Simulation summary

When Cd$_{5}$HgO$_{6}$ [C2/m, no. 12] (+0.8% biaxial strain in the (001) plane) is calculated with DFT-PBEsol, the cell volume per atom is 13.3 Å^3/atom. When FeCo$_{2}$NiPd [P$\bar{1}$, no. 2] (P-1 order with 80% unlike pairs) is calculated with DFT (r2SCAN), the near-Fermi-level density of states (DOS, window half-width ≈ 0.4 eV) is 0.836 states/eV per atom, the near-E$_{F}$ spin polarization is -70.23 % and the largest atomic spin magnetic moment is 2.909 μ_B. We ran DFT-PBEsol on In$_{3}$BP$_{4}$ [Imm2, no. 44] (+1.2% biaxial strain in the (001) plane) and found that its cell volume per atom is 22.6 Å^3/atom. When AlGaTe$_{2}$ [Cm, no. 8] is calculated with r²SCAN+D3(BJ) (remark: doubtful), the CBM effective mass is 0.28 m₀. When hexagonal NbB$_{2}$ (+4.5% shear strain between [1-100] and [11-20]) is calculated with DFT (LDA), the near-Fermi-level density of states (DOS, window half-width ≈ 0.2 eV) is 0.346 states/eV per atom and the mean Fermi speed is 8.030 10⁵ m/s. When HoCsSe$_{2}$ [R$\bar{3}$m, no. 166] is calculated with DFT-PBEsol, the cell volume per atom is 31.2 Å^3/atom. We ran DFT (r2SCAN) on CrPt$_{6}$Cu [Fm$\bar{3}$m, no. 225] (at 4 GPa) and found that its near-Fermi-level density of states (DOS, window half-width ≈ 0.2 eV) is 1.125 states/eV per atom, its near-E$_{F}$ spin polarization is 10.77 % and its largest atomic spin magnetic moment is 2.881 μ_B. We ran PET-OMat-S (machine-learned potential) on Mn$_{3}$Pd$_{2}$Ni [Imma, no. 74] and found that its K$_{0}$ is 118 GPa. We ran MGGAC on Heusler Co$_{2}$MnGa [Fm$\bar{3}$m, no. 225] and found that its calculated VBM–CBM gap is 0.00 eV. Experimentally, Co2MnGa (Fm-3m) has a band gap of 0 eV (L2_1 full Heusler, metallic, no gap). We ran hybrid DFT (HSE06) on AgSc$_{4}$AlSe$_{8}$ [P$\bar{4}$2m, no. 111] (-2.4% uniaxial strain along [100]) and found that its cell volume per atom is 29.3 Å^3/atom. We ran vdW-DF-C09 on Mg$_{2}$Ni$_{3}$Si [R$\bar{3}$m, no. 166] and found that its calculated VBM–CBM gap is 0.00 eV. When HgCdSeTe [P-4m2] is calculated with PET-OMat-S (machine-learned potential), the Voigt–Reuss–Hill shear modulus is 14.24 GPa, the VRH-averaged elastic modulus E is 37.97 GPa, the C$_{11}$ is 62.75 GPa, the C$_{12}$ is 19.74 GPa, the C$_{13}$ is 32.07 GPa and the C$_{33}$ is 47.38 GPa. We ran EAM (force field) on AuCu$_{5}$ [Pmmn, no. 59] and found that its cell volume per atom is 12.6 Å^3/atom. We ran r²SCAN+D3(BJ) on SiP$_{2}$O$_{6}$F$_{2}$ [P$\bar{3}$, no. 147] and found that its calculated VBM–CBM gap is 7.38 eV. When Ga$_{7}$AlTeSe$_{7}$ [P3m1, no. 156] is calculated with DD-RSH-CAM, the calculated min. direct gap is 1.772 eV. When MnIn$_{2}$SnO$_{6}$ [R3, no. 146] (+1.5% biaxial strain in the (10-10) plane) is calculated with DFT-PBEsol, the cell volume per atom is 12.5 Å^3/atom. We ran HSE06+D3(BJ) on PCl$_{5}$ [P4/nmm, no. 129] (remark: doubtful: it includes the strain energy of another functional's geometry) and found that its formation energy per atom is -0.68 eV/atom. As measured, PCl5 (P4/n) has a formation enthalpy of -106 kcal/mol, or -0.7661 eV/atom (relative to white phosphorus). We ran DFT (r2SCAN) on Ca$_{2}$ScBiO$_{6}$ [Fm$\bar{3}$m, no. 225] (remark: doubtful) and found that its hole effective mass (harmonic mean over directions) is 1.200 m₀. When ZrS$_{2}$ [P6$_{3}$mc, no. 186] (-0.5% biaxial strain in the (0001) plane) is calculated with MACE-MPA-0+D3(BJ) (machine-learned potential), the E$_{strained}$ − E$_{unstrained}$ is 0.609 meV per atom and the average in-plane normal stress (+ tensile, − compressive) is -0.886 GPa. We ran hybrid DFT (HSE06) on Mg$_{2}$InBi$_{5}$ [I4/mmm, no. 139] and found that its cell volume per atom is 28.5 Å^3/atom. We ran HSE06+BSE on Mg3S2Se [P-4m2] and found that its refractive index at 589 nm including excitonic effects is 2.274. We ran DFT (r2SCAN) on Pd$_{2}$AgCu$_{2}$In [P$\bar{6}$m2, no. 187] (at 16 GPa) and found that its volume change is -8.731 %. When Mg$_{2}$Sb$_{2}$O$_{7}$ [P$\bar{1}$, no. 2] is calculated with DFT (r2SCAN) (remark: doubtful), the formation energy per atom is -2.13 eV/atom. When Ba$_{3}$Zn$_{2}$Sn$_{4}$ [C2/m, no. 12] is calculated with DFT-PBEsol, the near-Fermi-level density of states (DOS, window half-width ≈ 0.2 eV) is 0.297 states/eV per atom, the Voigt–Reuss–Hill shear modulus is 28.18 GPa, the VRH-averaged elastic modulus E is 68.38 GPa, the Poisson's ratio (Voigt–Reuss–Hill average) is 0.213, the isotropic aggregate V$_{P}$ is 3.602 km s⁻¹ and the shear sound speed (polycrystalline) is 2.174 km s⁻¹. When Au$_{2}$GeSe$_{3}$ [Cmc2$_{1}$, no. 36] (-0.75% biaxial strain in the (100) plane) is calculated with HSE06+D3(BJ), the calculated min. direct gap is 1.869 eV. When Fe$_{6}$In$_{2}$SnPb$_{3}$ [Imm2, no. 44] (at 3 GPa) is calculated with optB86b-vdW (remark: not the ground state), the near-Fermi-level density of states (DOS, window half-width ≈ 0.4 eV) is 0.728 states/eV per atom, the near-E$_{F}$ spin polarization is -33.85 % and the largest atomic spin magnetic moment is 2.095 μ_B. We ran LAK on W$_{2}$FeB$_{2}$ [P4/mbm, no. 127] and found that its magnetic moment per atom is 0.51 Bohr magnetons per atom. We ran DFT-PBEsol on BaAg$_{2}$SiO$_{3}$Se [Cmm2, no. 35] (-1% biaxial strain in the (100) plane) and found that its cell volume per atom is 17.3 Å^3/atom. When SrPtZn$_{4}$ [P$\bar{6}$m2, no. 187] is calculated with PBEsol+SOC, the calculated VBM–CBM gap is 0.00 eV. We ran DFT (r2SCAN) on CaB$_{2}$GeO$_{6}$ [R$\bar{3}$, no. 148] and found that its Voigt–Reuss–Hill shear modulus is 75.31 GPa, its VRH-averaged elastic modulus E is 192.2 GPa, its C$_{11}$ is 342.2 GPa, its C$_{12}$ is 97.82 GPa and its C$_{13}$ is 82.53 GPa. We ran HSE06@PBE on Zn3SSeTe [Imm2] (-1.5% uniaxial strain along [010]) and found that its calculated VBM–CBM gap is 1.90 eV. We ran MACE-MPA-0 (machine-learned potential) on RbPbCl$_{3}$ [I4/mcm, no. 140] and found that its energy relative to the R$\bar{3}$c phase is 4.53 meV per atom.